DFT results

| formula | symmetry | case | theory | remark | result | lab value |
|---|---|---|---|---|---|---|
| Al1 B2 Ta2(001) | Pmmn, #59 | - | DFT-r2SCAN | - | WF 3.09 eV | - |
| Al3 Gd3 O12 Sc2 | Ia-3d, #230 | - | r2SCAN+rVV10 | - | enthalpy of formation -3.72 eV atom⁻¹ | - |
| K2TaNbO6 | P4mm | - | DFT-HSE06 | - | calculated VBM–CBM gap 3.20 eV | KTa0.5Nb0.5O3 (alloy): band gap 3.6 eV |
| Fe3 Sb1 | Pm-3n, #223 | - | DFT-r2SCAN | - | theoretical density 8.58 g/cm³; formation energy with respect to competing phases 114 meV/atom; cohesive energy (E_coh) 4.02 eV atom⁻¹; N(EF) 0.62 per eV per atom | - |
| O5 Ru1 Ta1 | P2/m, #10 | - | DFT-r2SCAN | - | bulk elastic modulus 189 GPa | - |
| Co1 Mn7 O8 | F-43m, #216 | - | DFT-r2SCAN | - | bulk elastic modulus 124 GPa | - |
| ordered NiGa0.5Al0.5(110) | Fm-3m, #225 | slab: large | DFT-r2SCAN | - | meta-GGA (r2SCAN) adsorption energy for *H -0.43 eV; r²SCAN adsorption energy of CH3 0.80 eV; r2SCAN adsorption energy of H relative to that of CH3 -1.23 eV | - |
| In3 Sb1 Te2 | P-3m1, #164 | - | r2SCAN+rVV10 | - | mean specific surface energy of the Wulff polyhedron 0.45 J m-2; Wulff shape flatness 1.03; Wulff shape elongation 1; nanoparticle formation energy (size 5 nm) -0.193 eV atom⁻¹ | - |
| BaSn2Bi | R-3m | (10-11) surface | r2SCAN+rVV10 | - | surface energy per unit area 0.52 J m-2 | - |
| P1 S1 Se2 Zn1 | C2/m, #12 | - | DFT-HSE06 | - | calculated smallest valence-to-conduction band separation at the same k-point 2.88 eV; theoretical density 3.84 g/cm³; formation energy with respect to competing phases 11 meV/atom | - |
| Ba2 Cd1 Hf1 O8 Sc2 Sr2 Te2 | I-4m2, #119 | - | DFT-HSE06 | - | calculated VBM–CBM gap 2.86 eV | - |
| W2Ru5SiB2 | P4/mbm | interstitial H | DFT-r2SCAN | - | binding energy of a single interstitial H atom -0.66 eV; change in cell volume induced by one extra hydrogen atom 2.9 Å3; H-induced change in net cell magnetic moment (one atom added) 0.00 Bohr magnetons | - |
| As1 Gd1 O4 | P4/nbm, #125 | - | DFT-HSE06 | - | calculated VBM–CBM gap 5.50 eV | - |
| K1 Mo1 O6 Ta1 | Cc, #9 | - | DFT-r2SCAN | - | electron self-trapping energy 0.98 eV; separation between the self-trapped electron level and the bottom of the conduction band 2.04 eV; self-trapping energy EST of an electron polaron on a metal or metalloid atom 0.98 eV | - |
| Al1 Pd7(100) | Fm-3m, #225 | - | DFT-r2SCAN | - | surface energy per unit area 1.73 J m-2 | - |
| La1 P5(001) | P21/m, #11 | - | DFT-r2SCAN | - | r2SCAN molecular adsorption energy of H2 -0.11 eV | - |
| Gd2LuTiO5N | Cmc21 | - | DFT-r2SCAN | - | V/N 13.7 Å³/atom | - |
| As4 Cs2 In2 K2 Mg1 | Pccm, #49 | - | DFT-r2SCAN | - | enthalpy of formation -0.66 eV atom⁻¹ | - |
| Al2 Cs1 Sb1 Te2 | P42/mmc, #131 | - | HSE06+D3 | - | V/N 32.5 Å³/atom | - |
| B7 Br1 Cu16 In8 Pb1 Se31 | P1, #1 | - | r2SCANh | - | net magnetization 0.00 Bohr magnetons per atom | - |
| B14As3P11 | P3m1 | - | r2SCAN+rVV10 | - | V/N 12.1 Å³/atom | - |
| Ag1 Bi2 Cu1 Na4 | C2/m, #12 | neutral point defect V_Ag, Ag-rich | r2SCAN+rVV10 | - | ΔEf 0.85 eV | - |
| O23 V9 | Pmmn, #59 | - | r2SCAN+U | - | enthalpy of formation -2.18 eV atom⁻¹ | - |
| Ru2 Si2 Th1(111) | Fddd, #70 | - | DFT-r2SCAN | - | WF 3.43 eV | - |
| ordered TiRu2Sn0.5Ge0.5 | P4/mmm, #123 | - | the study of doping limits (r2SCAN, against HSE06's band edges) | - | E_pin(p-type) − E_VBM -1.96 eV; n-type doping limit below the conduction band minimum 0.35 eV | - |
| N1 Nd5 Se4 | P21/m, #11 | - | DFT-r2SCAN | - | bulk elastic modulus 78 GPa | - |
| B1 Nb11 Si11 V1 | Imm2, #44 | - | DFT-r2SCAN | the magnetic order is undecided | net magnetization 0.01 Bohr magnetons per atom | - |
| TiSi | Cmcm | (010) surface | DFT-r2SCAN | - | surface energy per unit area 2.05 J m-2 | - |
| ordered Ga0.75Al0.25Sb | P-43m, #215 | - | DD-RSH-CAM with spin-orbit coupling | - | calculated VBM–CBM gap 0.87 eV | - |
| Mo1 O3 | Pcca, #54 | - | DFT-r2SCAN | - | V/N 14.2 Å³/atom | Mo1 O3 (Pnma): volume 12.69 Å³/atom (diffraction) |
| monoclinic FeAsO4 | - | - | r2SCAN+rVV10 | - | enthalpy of formation -1.50 eV atom⁻¹ | formation enthalpy -899 kJ/mol (298.15 K, calorimetry) |
| ordered Mg0.25Hg0.5Cd0.25Te | I-42m, #121 | - | r2SCAN+rVV10 | - | V/N 34.3 Å³/atom | - |